DFT results

r²SCAN predicts that the (001) face of calcium molybdenum oxide (space group I41/a) (5.5 Å slab) has an electron affinity (EA) of 3.6 eV.
GGA-PBEsol gives the (11-20) face of w-boron nitride (10.2 Å slab) a computed band-gap energy of 4.0 eV. When bulk BN (hexagonal (h-BN), P63/mmc) is measured, the band gap is 5.8 eV (reflection).
GGA-PBEsol predicts that Co3NiSi8 (space group Cmmm) has an a-axis lattice constant of 7.519 angstrom, a lattice constant b of 10.65 angstrom and a unit cell dimension c of 3.764 angstrom.
GGA-PBEsol gives the (11-20) face of ordered CdSe0.5Te0.5 (space group P3m1) (4.4 Å slab) an electron affinity (EA) of 3.5 eV.
PBE+D3(BJ) predicts that an ultrathin sheet of WSSe (space group P-3m1) (2-layer slab) has an ionization potential (IP) of 4.5 eV.
PW91 predicts that the (100) face of boron thiophosphate (space group I-4) (13.2 Å slab) has an ionization potential (IP) of 5.6 eV.
RPBE predicts that a (001) slab of AlPd (ca. 7 Å thick, outermost aluminum exchanged for hafnium) has a vacuum work function of 3.1 eV.
GGA-PBE predicts that the (11-20) face of NbTaLi2O6 (space group R-3) (10.4 Å slab) (remark: doubtful: the cells may differ in a second way, such as a distortion that only some of them made, so their differences needn't come from the stated change) has an electron affinity (EA) of 3.6 eV.
SevenNet-l3i5 (machine-learned potential) gives a sheet of TaNb3S8 an average in-plane Young's modulus of the sheet of 72.68 N/m.
GGA-PBEsol gives the (010) surface of RuNiGeSi (space group Pmn21) (5.5 Å film) a surface formation energy of 2.5 J/m^2.
GLLB-SC predicts that the (11-20) face of ordered CdS0.5Se0.5 (space group P3m1) (8.4 Å slab) has a computed band-gap energy of 3.2 eV.
GGA-PBEsol gives the (010) face of ordered W0.2Mo0.8C (space group Amm2) (14.5 Å slab) a ⟨dNN⟩ of 2.141 angstrom, a slab thickness d between the centres of the outermost atoms of 12.84 angstrom and a minimum interatomic distance of 2.021 angstrom.
GGA-PBEsol predicts that ZnCd5O6 (space group P31m) has a ρ_calc of 6.479 g cm⁻³, a ⟨dNN⟩ of 2.099 angstrom, an a-axis lattice constant of 6.166 angstrom, a unit cell dimension c of 5.632 angstrom and a Cd–neighbour distance averaged over the 4 closest atoms of 2.198 angstrom.
PET-OMAD-S (machine-learned potential) predicts that the (11-20) surface of alpha-GeTe (space group R3m) (12.5 Å film) has a surface formation energy of 0.3 J/m^2.
DFT-LDA gives an ultrathin sheet of SnPbS2 (space group P21/m) (layer count 1) a harmonic mean of the directional hole effective masses of 0.218 m0.
GGA-PBEsol gives MnTiBa2Sb4 (space group I-4m2) (remark: doubtful) a magnetic moment per atom of 0.4 μ_B/atom.
GGA-PBE predicts that the (11-20) face of CuTa (space group P-6m2) (7.0 Å slab) has a ⟨dNN⟩ of 2.607 angstrom, a slab thickness d between the centres of the outermost atoms of 5.372 angstrom and a minimum interatomic distance of 2.487 angstrom.
GGA-PBE gives GaAlInN3 (space group Pmm2) an a-axis lattice constant of 3.279 angstrom, a lattice constant b of 9.899 angstrom and a unit cell dimension c of 4.668 angstrom.
r2SCAN+D3(BJ) gives the point defect V_Cd (q = 0) (site 4 of 6) in Cd3SSe2 (space group Cm) (simulation box of 36 atoms) (remark: doubtful: the moment doesn't fit the electron count, so bands are partly filled on this k-mesh) a net spin magnetic moment per cell of 1.24 Bohr magnetons and a maximum local spin moment of 0.200 Bohr magnetons.
GGA-PBE predicts that W2Nb2S5Se3 (space group Pm) has a computed band-gap energy of 0.0 eV.
PBE+D3(BJ) predicts that ReSSe (space group P-6m2) has an atomic volume of 18 Å^3/atom.
AM05 gives the point defect H_i (q = 0) in wurtzite cadmium(II) telluride (36-atom host supercell, Te-rich regime) (remark: doubtful: it includes the strain energy of another functional's geometry) an E_form of 1.7 eV.
GGA-PBE predicts that the point defect V_N (q = 0) in tungsten mononitride (space group P63mc) (simulation box of 36 atoms) has an electronic density of states near the Fermi level (within about 0.4 eV) of 0.676 states/eV per atom.
r²SCAN predicts that an ultrathin sheet of niobium(IV) selenide (space group P63/mmc) (2-layer slab) has a vacuum work function of 5.7 eV. As measured, NbSe2 (P63/mmc) has a work function of 5.9 eV.
GGA-PBEsol gives the (100) face of TiBrCl (space group P4/nmm) (4.6 Å slab) a magnetic moment per atom of 0.7 μ_B/atom.
r²SCAN predicts that AuTh (space group Cmcm) has an electronic density of states near the Fermi level (within about 0.4 eV) of 0.951 states/eV per atom.
GGA-PBEsol gives Si6C5Ge (space group Cm) an a-axis lattice constant of 16.93 angstrom, a lattice constant b of 3.146 angstrom, a unit cell dimension c of 5.280 angstrom and a lattice parameter β (conventional cell) of 90.21 degrees.
r²SCAN gives the (11-20) face of KO3Br (space group R3m) (5.9 Å slab) a computed band-gap energy of 5.1 eV.
MACE-MPA-0 (machine-learned potential) gives Ag substituting for Mg in MgZn2O3 (space group P-3m1) (under +3% of biaxial strain in the (0001) plane ({111} on the underlying cubic axes), 1 in 4) an energy of substitution of 5.9 eV.
PW91 predicts that Mo10TiTa (space group I4/mmm) has an electronic density of states near the Fermi level (within about 0.4 eV) of 0.593 states/eV per atom and a mixing energy relative to TiMo5 and TaMo5 in the P4/mmm structure of -5.389 meV atom⁻¹.
revPBE predicts that WTaO4 (space group Cmmm) (remark: doubtful: the cell's symmetry or starting geometry may have kept it from a lower structure) has an electronic density of states near the Fermi level (within about 0.4 eV) of 0.422 states/eV per atom.
MACE-MPA-0 (machine-learned potential) predicts that Al3Ba3SiGe2 (space group R32) has a polycrystalline shear modulus in the Voigt-Reuss-Hill approximation of 29.54 GPa, a Young's modulus E in the Hill approximation of 71.18 GPa, a highest zone-center phonon frequency of the computed cell of 349.2 cm-1, a mixing energy relative to BaAlGe and BaAlSi in the P-6m2 structure of -2.320 meV atom⁻¹, a ν (Hill average) of 0.205 and a longitudinal sound velocity vl (polycrystalline) of 4.265 km/s.